Calculated properties

optB88-vdW predicts that cubic manganese monosilicide [F-43m] has a net spin moment of 1.2 μB/atom. As measured, MnSi (cubic B20, P213) has a saturation moment per atom of 0.2 μB (single crystal, SQUID magnetometry).
r2SCAN predicts that rhombohedral Hf3VC2N2 [R3m] has a lattice constant a of 3.192 Å, a c lattice constant of 30.57 Å, a density of 11.79 g/cm³ and a mean distance to the closest neighbouring atom of 2.197 Å.
GW (G0W0@PBE) gives orthorhombic ordered Hf0.5Zr0.5S2 [Cmmm] a theoretical direct gap Eg,dir of 1.073 eV.
PBE predicts that monoclinic TaHfC2 [C2/m] (remark: doubtful) has a density of states N(E) averaged over approximately EF ± 0.4 eV of 0.276 states/eV per atom.
EAM (force field) predicts that orthorhombic W4Cu3 [Fmm2] (remark: doubtful: it relaxed to a cell whose proportions differ from the given one's by over 8%) has a mean atomic volume of 15 Å³/atom.
LDA gives tetragonal zirconium germanate [I-4m2] (+4.5% biaxial strain in the (110) plane, other dimensions held) a theoretical direct gap Eg,dir of 2.629 eV.
PBE gives layered lithium niobite (+0.5% biaxial strain in the (0001) plane) a wavenumber of the lowest-lying optical phonon at the Brillouin zone centre (negative if imaginary) of 64.13 cm-1, a mean high-frequency relative permittivity of 8.700 and an orientationally averaged refractive index in the long-wavelength limit of 2.950.
PBE gives BiTe [R-3m] (+1.5% biaxial strain in the (0001) plane) a density of states N(E) averaged over approximately EF ± 0.2 eV of 0.612 states/eV per atom.
PBEsol predicts that a two-dimensional crystal of TiVO4 (remark: doubtful) has a maximum spin magnetic moment on a single atom of 0.919 Bohr magnetons.
PET-OMat-S (machine-learned potential) gives rocksalt titanium nitride [Fm-3m] (+0.75% biaxial strain in the (001) plane) a mean atomic volume of 10 Å³/atom. When unstrained TiN (Fm-3m) is measured, the volume is 9.51 Å³/atom (diffraction).
PBE gives a two-dimensional crystal of SnPbSSe (+0.75% biaxial strain in its plane) a CBM effective mass of 0.14 m_0.
PBEsol predicts that tetragonal Ba2BiTaO6 [P4/mmm] has a density of states N(E) averaged over approximately EF ± 0.2 eV of 0.102 states/eV per atom.
PBE0@PBE gives h-boron nitride [P63/mmc] (started as P63/mmc) a theoretical band gap of 5.5 eV. Measurements on it find a band gap of 6.4 eV (hexagonal, approximate).
MACE-MPA-0+D3(BJ) (machine-learned potential) gives tetragonal ordered BaSe0.5S0.5 [P4/mmm] (+1.2% biaxial strain in the (001) plane) an E_strain of 3.207 meV per atom and an average in-plane stress (σxx + σyy)/2 (tensile > 0) of 1.206 GPa.
r2SCAN gives β-cristobalite silica [Fd-3m] (+3.6% uniaxial strain along [001], other dimensions held) a mean distance to the closest neighbouring atom of 1.622 Å, a shortest Si–X distance (X in the first shell) of 1.622 Å and a longest Si–neighbour distance in the first coordination sphere of 1.622 Å.
PBEsol predicts that rhombohedral Co3NiSi4 [R3] (-0.75% biaxial strain in the (0001) plane) has a density of states N(E) averaged over approximately EF ± 0.2 eV of 0.390 states/eV per atom, an E_strain of 1.674 meV per atom and an average in-plane stress (σxx + σyy)/2 (tensile > 0) of -3.356 GPa.